cesium strontium bromide [Pnma, no. 62] by r²SCAN+rVV10 → average volume per atom 39.8 A^3/atom
Pd4LaK [F-43m, no. 216] by r²SCAN → average volume per atom 19.8 A^3/atom
Heusler InCu2Ce by GGA-PBE → average volume per atom 19.3 A^3/atom [experiment: volume = 19.57 Å³/atom (diffraction)]
Al4AuNi [I41/amd, no. 141] by r²SCAN → average volume per atom 16.5 A^3/atom
Ni6NbZr [P-6m2, no. 187] by r²SCAN → average volume per atom 12.4 A^3/atom
InKP2S6 [R3, no. 146] by r²SCAN+rVV10 → average volume per atom 27.2 A^3/atom
CaFe2O4-type La2BaO4 by HSE → average volume per atom 17.9 A^3/atom
HgLi2I4 [Pm, no. 6] by r²SCAN → average volume per atom 37.4 A^3/atom
NbAs2S2 [P3m1, no. 156] by r²SCAN+D3 → average volume per atom 20.5 A^3/atom
CaCu5-type Cu5Y by r²SCAN → average volume per atom 14.6 A^3/atom [experiment: volume = 14.76 Å³/atom (diffraction)]
Sc4TbS5 [P63/mmc, no. 194] by r²SCAN → average volume per atom 18.6 A^3/atom
Na2CdTe2 [Ibam] by r²SCAN+rVV10 → average volume per atom 30.7 A^3/atom
RbTlCl2 [R-3m] by r²SCAN+rVV10 → average volume per atom 33.6 A^3/atom
Li6B3Sb [C2/m, no. 12] by r²SCAN → average volume per atom 13.9 A^3/atom
Na2ZrTeO6 [P21/c] by r²SCAN → average volume per atom 11.9 A^3/atom
Li4H3 [P4/mmm, no. 123] by rev-vdW-DF2 → average volume per atom 9.5 A^3/atom